Computed values

Formula  Space group  Case  expt.  Method  Remark  Cell volume per atom [Å^3/atom]
InMgO6ScSi  R3  -  -  MACE-MPA-0 (machine-learned potential)  -  10.6
C2OsU2  I4/mmm  (001) biaxial strain, ε = +2.4%  -  r2SCAN meta-GGA  doubtful  15.5
RhTi  P4/mmm  +1.5% axial strain in the [001] direction  unstrained RhTi (P4/mmm): volume 14.95 Å³/atom (diffraction)  TM  -  14.7
orthorhombic SiSe2  Ibam  +1.5% biaxial strain in the (001) plane  unstrained SiSe2 (Ibam): volume 28.25 Å³/atom (diffraction)  MACE-MPA-0+D3(BJ) (machine-learned potential)  -  29.4
CrSe  P63/mmc  -  volume 17.69 Å³/atom (diffraction)  vdW-DF-cx  -  18.6
ordered Cd0.6Hg0.4Se  Imm2  -  -  PET-OMAD-S (machine-learned potential)  -  28.4
In6S7  P21/m  -  volume 22.86 Å³/atom (diffraction)  DFT (PBEsol)  -  22.5
Co3FeNi3Pd  P4mm  -  -  MACE-MPA-0 (machine-learned potential)  -  11.7